First-principles data

BLYP predicts that Ru2Co3PtAl6 [P4/mmm] has a mean density of states in a window of roughly ±0.4 eV centred on EF of 0.514 states/eV per atom, a spin polarization near the Fermi level of 3.17 % and a maximum local spin moment of 0.299 μB.
In experiments on Ni3C (hexagonal, R-3c), the formation enthalpy is 36 kJ/mol, or 0.0933 eV/atom (298 K). rSCAN predicts that rhombohedral nickel carbide (remark: doubtful: it includes the strain energy of another functional's geometry) has an E_form of 0.04 eV/atom.
hybrid DFT (HSE06) predicts that Ni2Fe2Mn3 [No. 160] has a theoretical electronic band gap of 0.00 eV.
DFT (PBEsol) predicts that WLuBa2O6 [No. 123] (-1% [100] uniaxial strain) has an average volume per atom of 14.2 Å³ per atom.
DFT (r2SCAN) gives SrBa2I6 [No. 189] (uniaxially strained by +1.6% along [11-20], zero transverse strain) a strain energy per atom of 1.059 meV atom⁻¹ and a σ_uniaxial (tensile > 0) of 0.571 GPa.
rev-vdW-DF2 predicts that TiWZr2Te8 [No. 12] has an E_form of -0.57 eV/atom.
SevenNet-l3i5 (machine-learned potential) gives ordered Ga0.2Al0.8P0.4As0.6 [No. 160] (+5.4% shear deformation between [11-20] and [0001]) a strain energy per atom of 6.147 meV atom⁻¹ and a shear component of the stress tensor of 1.641 GPa.
LDA+SOC predicts that PdPtCo2 [No. 123] (antiferromagnetic order between adjacent (100) planes) has a maximum local spin moment of 1.632 μB and a maximum absolute site-resolved orbital moment m_orb of 0.105 μB.
DFT (PBEsol) gives WCs2I6 [No. 225] an average volume per atom of 39.4 Å³ per atom.
MS0 gives ordered LaAs2O4Br0.5Cl0.5 [No. 139] a theoretical smallest direct gap of 1.163 eV.
DFT (r2SCAN) predicts that Au2Te2Se [No. 12] (remark: doubtful: the cells may differ in a second way, such as a distortion that only some of them made, so their differences needn't come from the stated change) has a mean density of states in a window of roughly ±0.2 eV centred on EF of 0.461 states/eV per atom.
SevenNet-l3i5 (machine-learned potential) gives Cr6Ti7 [No. 166] an incompressibility of 165 GPa.
hybrid DFT (HSE06) gives Ga2Al4N5As [P3m1] a mean density of states in a window of roughly ±0.4 eV centred on EF of 0.110 states/eV per atom.
hybrid DFT (HSE06) gives ordered PtGeTe0.5Se0.5 [No. 4] (+1% [010] uniaxial strain) a theoretical smallest direct gap of 1.051 eV, a strain energy per atom of 1.400 meV atom⁻¹ and a σ_uniaxial (tensile > 0) of 2.314 GPa.
DFT (r2SCAN) predicts that elpasolite CrKCs2F6 has a total magnetic moment per atom of 0.30 μ_B/atom.
DFT (r2SCAN) gives PtLuCd2 [No. 63] (lattice parameters set to Cd2LaPt values) a mean nearest-neighbour (NN) spacing of 2.885 Å and an average distance from the Lu site to its 13 nearest neighbors of 3.335 Å.
SevenNet-0 (machine-learned potential) predicts that BaRuGa6 [P4/mmm] has an E_form of -0.37 eV/atom.
Experimentally, unstrained CdCN2 (R-3m) has a volume of 13.10 Å³/atom (diffraction). vdW-DF-cx predicts that cadmium cyanamide (CdCN2) [No. 166] ((0001) plane strained biaxially by -2.4%) has an average volume per atom of 12.8 Å³ per atom.
DFT (r2SCAN) gives GaWF6 [No. 216] (remark: doubtful) an average volume per atom of 18.1 Å³ per atom.
PET-OMat-S (machine-learned potential) predicts that Al5Ru3 [No. 12] has an E_form of -0.55 eV/atom.
SevenNet-0 (machine-learned potential) gives Cr4C3O [No. 65] (remark: doubtful: it relaxed to a cell whose proportions differ from the given one's by over 8%) a shear modulus (VRH average) of 156.7 GPa, a Young's modulus (Voigt–Reuss–Hill average) of 401.2 GPa, a Voigt-Reuss-Hill Poisson ratio ν_VRH of 0.280, an aggregate compressional wave velocity VP of 9.291 km s⁻¹, a speed of sound (shear waves, polycrystal) of 5.137 km s⁻¹ and a Debye temperature from elastic wave velocities of 816.6 K.
DFT (r2SCAN) gives SrPd5 [F-43m] an incompressibility of 118 GPa.
rev-vdW-DF2 predicts that Sn4HfS4Se6 [No. 156] ((0001) plane strained biaxially by +2%) has a theoretical smallest direct gap of 0.777 eV.
DFT (r2SCAN) predicts that Cu5Ta [No. 65] (lattice parameters set to TaRh5 values) has a mean density of states in a window of roughly ±0.2 eV centred on EF of 0.736 states/eV per atom.
DFT (r2SCAN) gives Mo2WTaC4 [No. 156] (+2% biaxial strain in (0001), no Poisson relaxation) a mean density of states in a window of roughly ±0.2 eV centred on EF of 0.335 states/eV per atom, a strain energy per atom of 21.42 meV atom⁻¹ and an average in-plane stress (tensile positive) of 15.35 GPa.
SevenNet-0 (machine-learned potential) gives Zn2SrK2Se3S [No. 1] (P1 chemical order, 44% hetero-pairs) an E_form of -1.22 eV/atom.
SOGGA predicts that VZnO3 [No. 15] (nonmagnetic calculation) (remark: doubtful: it includes the strain energy of another functional's geometry) has a ΔE with respect to the FM-initialized state of 91.70 meV per V atom.
hybrid DFT (HSE06) gives TiAg2N2 [No. 164] a mean density of states in a window of roughly ±0.2 eV centred on EF of 0.184 states/eV per atom, a shear modulus (VRH average) of 59.75 GPa, a Young's modulus (Voigt–Reuss–Hill average) of 158.3 GPa, a C11 of 293.1 GPa, a C12 of 104.8 GPa and a C13 of 92.90 GPa.
DFT (PBEsol) gives Ga6InN4As3 [No. 160] ((0001) plane strained biaxially by +1%) a mean density of states in a window of roughly ±0.4 eV centred on EF of 0.116 states/eV per atom, a strain energy per atom of 1.914 meV atom⁻¹ and an average in-plane stress (tensile positive) of 1.812 GPa.
hybrid DFT (HSE06) gives Co2NbTi3 [No. 123] an average volume per atom of 14.3 Å³ per atom.
PET-OMat-S (machine-learned potential) predicts that ordered LuTe0.5S0.5 [No. 160] has an incompressibility of 82 GPa.
rev-vdW-DF2 predicts that PtPdMnO6 [No. 162] (remark: not the ground state) has an average volume per atom of 11.4 Å³ per atom.